Simulation summary

We ran PBE on AlSc$_2$P$_3$ (space group Immm) and found that its density is 3.211 g/cm^3, its mean nearest-neighbour distance is 2.577 Å, its length of lattice vector a is 3.695 Å, its unit cell dimension b is 5.309 Å, its c is 11.06 Å and its mean bond length between the P site and its 6 nearest neighbours is 2.626 Å. Experimentally, BiSbSe2Te (R3m) has a = 4.16, c = 29.41 Å (powder XRD of crushed crystals). When BiSbSe2Te (space group R3m) is calculated with PBE+D3(BJ), the density is 7.105 g/cm^3, the mean nearest-neighbour distance is 2.939 Å, the length of lattice vector a is 4.161 Å, the c is 28.82 Å and the mean bond length between the Bi site and its 6 nearest neighbours is 3.056 Å. As measured, Mo3Si (Pm-3n) has a density of 8.97 g/cm³ (cubic, theoretical density) and a = 4.89 Å. When A15 Mo$_3$Si is calculated with PBEsol, the density is 9.153 g/cm^3, the mean nearest-neighbour distance is 2.501 Å, the length of lattice vector a is 4.858 Å and the mean bond length between the Mo site and its 14 nearest neighbours is 2.823 Å. When TaSbO$_5$ (space group P1) (ordered P1 structure with 33% unlike-atom pairs) is calculated with PBEsol, the density is 6.602 g/cm^3, the mean nearest-neighbour distance is 1.931 Å, the length of lattice vector a is 5.453 Å, the unit cell dimension b is 6.763 Å and the c is 8.580 Å. We ran PBE+D3(BJ) on B4N3As (space group Imm2) and found that its density is 3.060 g/cm^3, its mean nearest-neighbour distance is 1.533 Å, its length of lattice vector a is 2.718 Å, its unit cell dimension b is 13.24 Å, its c is 4.830 Å and its mean bond length between the As site and its 3 nearest neighbours is 1.776 Å. Experimentally, NiSb2 (Pnnm) has a density of 8.01 g/cm³ (marcasite, from X-ray cell) and a = 5.182, b = 6.317, c = 3.84 Å (diffraction, on the paper's own axes). When nisbite (NiSb$_2$) is calculated with PBE, the density is 7.742 g/cm^3, the mean nearest-neighbour distance is 2.557 Å, the length of lattice vector a is 5.252 Å, the unit cell dimension b is 6.366 Å, the c is 3.878 Å and the mean bond length between the Ni site and its 6 nearest neighbours is 2.583 Å. When W3VSe8 (space group P3m1) is calculated with PBE+D3(BJ), the density is 8.635 g/cm^3, the mean nearest-neighbour distance is 2.521 Å, the length of lattice vector a is 3.291 Å, the c is 25.31 Å and the mean bond length between the W site and its 6 nearest neighbours is 2.536 Å. We ran PBEsol on Pt2Co2SiPd3 (space group Pm) and found that its density is 13.18 g/cm^3, its mean nearest-neighbour distance is 2.555 Å, its length of lattice vector a is 4.592 Å, its unit cell dimension b is 4.321 Å, its c is 5.431 Å and its cell angle beta (conventional cell) is 90.94 deg.